Calculated properties

Formula, Symmetry, System, observed, Method, Remark, Result
MoSiP3O11, R-3c, -, -, r2SCAN+U, -, net magnetization 0.00 Bohr magnetons per atom
tetragonal Zr3SiO8, I-42m, "1s core orbital of oxygen, reference: IrO2, in space group 136", -, r2SCAN meta-GGA, -, core-level binding energy referenced to the VBM 528.20 eV; shift in binding energy -1.80 eV; initial-state contribution to the binding energy shift -3.56 eV; final-state contribution to the core-level shift 1.76 eV
scheelite-type yttrium orthovanadate, -, -, -, r2SCAN meta-GGA, -, thermal expansion contribution to the band gap temperature coefficient at room temperature -0.02 meV/K; band gap shift due to zero-point lattice expansion -7 meV; implicit (lattice dilation) shift of Eg at room temperature from its static-lattice value -9 meV
La3MoO6, R-3, -, -, r2SCAN+U, -, specific isochoric heat capacity cv at T = 298 K 0.346 J/(g K)
B6O, Cmcm, -, -, r2SCAN meta-GGA, without LO-TO splitting, highest-frequency Γ mode without LO–TO splitting 1152 1/cm
monoclinic C6H15NO8, P2_1, electrons as charge carriers, -, r2SCAN with spin–orbit coupling, "The electrons are so heavy that they may hop rather than move in bands, which the calculation assumes", maximum PF/τ at room temperature 5.6 ×10¹⁰ W/(m K² s); maximum PF/τ at 600 K 5.1 ×10¹⁰ W/(m K² s); maximum PF/τ at 900 K 3.9 ×10¹⁰ W/(m K² s)
orthorhombic PdK2P2, Cmcm, 300 K, -, r2SCAN+rVV10, -, force from third-order IFCs as % of that from second-order IFCs at classical thermal displacements 22; percent 4-phonon contribution to τ⁻¹ of heat-carrying phonons 13; percentage of κ_lat carried by phonon coherences 10
triclinic Ba2PN3, P-1, -, -, r2SCAN meta-GGA, -, highest polar longitudinal optical phonon frequency 996 1/cm
rhombohedral Fe2BiYO6, R3, -, -, r2SCAN+U, -, average vibrational frequency of the yttrium atoms 169 1/cm; average vibrational frequency of the bismuth atoms 101 1/cm; average vibrational frequency of the iron atoms 251 1/cm; average vibrational frequency of the oxygen atoms 390 1/cm
hexagonal WSe2 (tungsten diselenide), P-6m2, -, WSe2 (P63/mmc): formation enthalpy -185.3 kJ/mol (298 K), r2SCAN+rVV10, -, heat of formation -0.61 eV atom⁻¹
rhombohedral TiTaP3O12, R3c, -, -, r2SCAN meta-GGA, without LO-TO splitting, highest-frequency Γ mode without LO–TO splitting 1279 1/cm
orthorhombic RhSmO3, Pnma, -, -, r2SCAN meta-GGA, -, one-dimensional rms displacement of Sm atoms at 0 K 0.031 angstrom; one-dimensional rms displacement of Rh atoms at 0 K 0.030 angstrom; one-dimensional rms displacement of O atoms at 0 K 0.054 angstrom
orthorhombic GaScSr2S5, Cmc2_1, electrons as charge carriers, -, r2SCAN with spin–orbit coupling, -, 600 K Seebeck coefficient when doped to 1e+18 carriers per cubic centimeter -577 uV/K; 600 K Seebeck coefficient when doped to 1e+19 carriers per cubic centimeter -380 uV/K; 600 K Seebeck coefficient when doped to 1e+20 carriers per cubic centimeter -196 uV/K; 600 K Seebeck coefficient when doped to 1e+21 carriers per cubic centimeter -57 uV/K
monoclinic ordered Mg0.125Zn0.875O, Cm, -, -, r2SCAN with spin–orbit coupling, -, "conductivity-to-relaxation-time ratio (undoped, most conductive direction, 900 K) 0.00070 ×10¹⁸ per Ω m s; intrinsic conductivity per relaxation time σ/τ at 900 K along the second most conductive axis 0.00069 ×10¹⁸ per Ω m s; smallest eigenvalue of the σ/τ tensor at zero doping and 900 K 0.00069 ×10¹⁸ per Ω m s"
triclinic VZr11O24, P1, -, -, HSE06 hybrid DFT, -, optical permittivity ε_opt 4.60; refr. index 2.14; birefringence 0.063; sub-bandgap reflectance 0.132; αel 54.9 Å³ per formula unit
CsCl-type rhodium aluminide, -, -, -, r2SCAN meta-GGA, -, electron–phonon coupling constant λ 0.12; relative contribution of the three lowest phonon branches to λ 79 %; critical temperature for superconductivity 0.00 K; Tc (anisotropic) 0.00 K; γ (with electron-phonon mass enhancement) 1.1 mJ/(K² mol of formula units); spin-summed density of states at the Fermi energy 0.22 per eV per atom